PET-OMat-S+D3(BJ) (machine-learned potential) gives TaNbAs₂O₁₀ [Pm, #6] (remark: without LO-TO splitting) a maximum zone-center phonon frequency (no LO-TO splitting) of 860 cm-1.

PET-OMAD-S (machine-learned potential) predicts that HfTiMoN₃ [P3m1, #156] has a volume of 10.2 Å³ per atom.

PBE gives Hg₂HfZrSi₂ [P3̄m1, #164] a D_calc of 10.57 g/cm^3, an average nearest-neighbor distance of 2.804 Å, an a of 4.633 Å, a length of lattice vector c of 6.146 Å and a mean Hg-site bond distance (CN = 3) of 2.677 Å.

SevenNet-l3i5 (machine-learned potential) predicts that cubic Rb₃Bi [Fm3̄m, #225] has a bulk modulus B of 10 GPa.

PBE+D3(BJ) gives AlB₅N₆ [R32, #155] (uniaxial [112̄0] strain of -1.6%) a calculated energy gap of 3.88 eV.

rev-vdW-DF2 gives CoCu [Pm-3m] (remark: doubtful: it includes the strain energy of another functional's geometry) a formation energy per atom of 0.27 eV atom⁻¹.

rigid-ion Morse (force field) gives ZrGeO₄ [Cmmm, #65] a Voigt–Reuss–Hill shear modulus of 135.2 GPa, an E_Hill of 348.5 GPa, a ν_H of 0.288, an isotropic aggregate V_P of 8.932 km/s, a polycrystalline shear wave velocity of 4.870 km/s and a Debye temperature (elastic) of 725.9 K.

LDA predicts that ilmenite-type LiTaO₃ has an effective mass of electrons of 2.84 m_0.

PBEsol gives IrRu2NiAl4 [Pmm2] a volume of 12.9 Å³ per atom.

PBEsol predicts that TiWN₂ [P6̄m2, #187] (keeping the HfWN₂ lattice) has a density of electronic states g(E) within roughly 0.2 eV on either side of the Fermi level of 0.386 states/eV per atom and a mean carrier speed at the Fermi energy of 2.059 10⁵ m/s.

GFN1-xTB (tight binding) predicts that RuCo₂NiSi₈ [Cmmm, #65] (remark: doubtful: it relaxed to a cell whose proportions differ from the given one's by over 8%) has a frequency of the lowest Γ-point optical mode (negative values denote imaginary frequencies) of 47.03 cm-1.

PBEsol gives Pb₂ZrTiO₆ [Pmm2, #25] (remark: doubtful: the cell's symmetry or starting geometry may have kept it from a lower structure) an effective mass of electrons of 1.02 m_0.

When PbSnO3 (Fd-3m) is measured, the band gap is 2.8 eV (powder, UV-vis diffuse reflectance). PBEsol predicts that cubic perovskite PbSnO₃ has a calculated energy gap of 1.40 eV.

PBEsol predicts that RhIrO₄ [Cmmm, #65] (under 8 GPa pressure) has an a of 6.230 Å, a cell length b of 6.274 Å, a length of lattice vector c of 3.103 Å, a D_calc of 9.834 g/cm^3, an average nearest-neighbor distance of 1.925 Å and a shortest center-to-vertex distance in the Ir coordination polyhedron of 1.907 Å.

Measurements on MoN (P63mc) find a volume of 10.01 Å³/atom (diffraction). PET-OMat-S (machine-learned potential) predicts that delta-MoN [P6₃mc, #186] has a volume of 10.1 Å³ per atom.

SevenNet-l3i5 (machine-learned potential) gives HfSn₃O₈ [C2/m, #12] ((001)-plane biaxial strain: +1.6%) a volume of 12.8 Å³ per atom.